Simulation summary

formula & symmetry & theory & remark & elastic stiffness coefficient c33 [GPa] & elastic stiffness coefficient c44 [GPa] & elastic stiffness coefficient c66 [GPa] & measured \\
\hline
rhombohedral arsenic & - & r2SCAN0 & it relaxed far from the starting structure & 7.1 & 1.7 & 52.2 & C33 58.7 GPa (trigonal, single crystal, 298 K), C44 22.6 GPa (α-As), C66 50 GPa (single crystal, ultrasonic pulse echo) \\
epsilon-iron monosilicide & P2_13, no. 198 & DFT-PBE & - & 384 & 155 & 155 & C44 125.2 GPa (single crystal, 300 K) \\